At the rSCAN level, Rb₂HgGeSe₄ [#121] ((100) plane strained biaxially by -1.5%, remaining dimensions unchanged) shows a calculated Eg of 1.8 eV. According to MACE-MPA-0+D3(BJ) (machine-learned potential), ordered RbLiMg₀.₅Zn₀.₅Se₂ [#21] has an average volume per atom of 25 A^3/atom. At the DFT-HSE06 level, In₂Al₂N₃As [#25] shows a calculated Eg of 0.0 eV. According to GFN1-xTB (tight binding), In₅Al₂P₄As₃ [#160] (+1.6% biaxial strain parallel to (0001)) has an E_strain of 4.246 meV/atom and a mean in-plane stress σ∥ (positive = tensile) of 1.665 GPa. At the DFT-r2SCAN level, NaRuF6 [R-3] (+0.5% biaxial strain in the (0001) plane) shows a strain perpendicular to the (0001) plane of -0.331 %. According to DFT-PBEsol, Ti₃Mo₃IrCu [#146] (remark: without LO-TO splitting) has a highest Γ-point phonon frequency of 337 cm^-1. According to r²SCAN+rVV10, ZrSeTe [C2/m] (-1.6% uniaxial strain along [100]) has a lowest zone-centre optic mode frequency (negative when imaginary) of 65.21 cm^-1. At the DFT-r2SCAN level, Ta₂CN [#164] shows a formation enthalpy of -0.7 eV per atom. At the DFT-PBEsol level, ScAsO₄ [#14] shows a polarization-averaged long-wavelength refractive index of 2.235. According to SOGGA11, Na₃Cu₂AuC₆ [#12] has an average volume per atom of 21 A^3/atom. According to PET-OMAD-S (machine-learned potential), TiTaNbRh [#216] has a compression modulus of 182 GPa. At the rev-vdW-DF2 level, HfMoSe₂Te₂ [#187] shows a N(E) within ~0.2 eV of EF of 0.504 states/eV per atom. At the DFT-r2SCAN level, B₄PBiSb₂ [#160] shows an a of 3.640 Å, a lattice constant c of 35.70 Å, a density of 6.404 g/cm3 and a mean nearest-neighbour (NN) spacing of 2.164 Å. According to DFT-PBEsol, K2LuInO4 [P2/m] has a static k value of 13. At the SCAN level, ordered Sc₀.₂₅In₀.₂₅Al₀.₅N [#166] (at 5 GPa) shows a calculated min. direct gap of 2.780 eV. At the DFT (LDA) level, MgCd4S2Se3 [Imm2] shows an average volume per atom of 26 A^3/atom. At the DFT-r2SCAN level, CaCo₃ZnAl [#10] shows a N(E) within ~0.2 eV of EF of 0.656 states/eV per atom, a spin polarization near the Fermi level of -28.43 % and a largest on-site spin moment of 1.720 μB. According to r²SCAN+rVV10, BaSr₂Tl₃S₃Cl₃ [#8] has an average distance d_avg from Sr to the 6 nearest atoms of 2.935 Å and an average distance d_avg from Ba to the 6 nearest atoms of 3.099 Å. According to DFT-r2SCAN, ilmenite-type ZnSnO3 [R-3] has an a of 5.299 Å, a lattice constant c of 14.06 Å, a density of 6.762 g/cm3, a mean nearest-neighbour (NN) spacing of 2.030 Å, a shortest Sn–neighbor distance in the first coordination shell of 2.039 Å and a longest Sn–neighbour distance in the first coordination sphere of 2.117 Å. Experiment gives it a = 5.284, c = 14.091 Å (powder, X-ray diffraction). At the DFT-PBEsol level, BeCdHgS₃ [#8] (remark: doubtful) shows a static k value of 12. At the DFT-HSE06 level, Zn₂Ga₂O₅ [#160] ((101̄0) plane strained biaxially by +3%, remaining dimensions unchanged) shows a calculated min. direct gap of 2.661 eV and a mean in-plane stress σ∥ (positive = tensile) of 10.31 GPa. According to DFT-r2SCAN, ordered Ge₀.₅Sn₀.₅O₂ [#13] has an average volume per atom of 10 A^3/atom. According to SCAN, CsZn₄BiAs₂ [#123] has a N(E) within ~0.2 eV of EF of 0.081 states/eV per atom. At the OFR2 level, RhPt₂Zn [#65] shows a N(E) within ~0.2 eV of EF of 0.758 states/eV per atom and a mean carrier speed at the Fermi energy of 5.182 10⁵ m/s. At the DFT-PBEsol level, La₂Cu₂Sn [#71] shows a lowest zone-centre optic mode frequency (negative when imaginary) of 75.62 cm^-1, an e-ph coupling constant of 0.504 and an electron mean free path (EMFP) at room temperature of 3.636 nm. At the PET-OMAD-S (machine-learned potential) level, Sc₆ZnGeN₈ [#111] shows a Voigt–Reuss–Hill shear modulus of 45.00 GPa, a VRH-averaged elastic modulus E of 122.2 GPa, a C11 of 185.7 GPa, a C12 of 123.5 GPa, a C13 of 124.4 GPa and a C33 of 179.1 GPa. According to DFT (LDA), YHgNS [#166] (remark: doubtful: it includes the strain energy of another functional's geometry) has a formation enthalpy of -0.9 eV per atom. According to DD-RSH-CAM, AgCuAl₂Te₄ [#121] has a calculated Eg of 1.5 eV. At the LDA+SOC level, ScV3B8 [P6/mmm] shows a N(E) within ~0.4 eV of EF of 0.310 states/eV per atom. At the DFT-PBEsol level, HfSiGe₂O₈ [#47] shows a formation enthalpy of -2.3 eV per atom. At the DFT-r2SCAN level, K₅AuI₄ [#139] shows a directional harmonic mean hole mass ⟨1/mh*⟩⁻¹ of 7.903 m₀. According to DFT-r2SCAN, wurtzite CdSe [P63mc] has a calculated Eg of 1.1 eV. Experimentally, it has a band gap of 1.73 eV (bulk).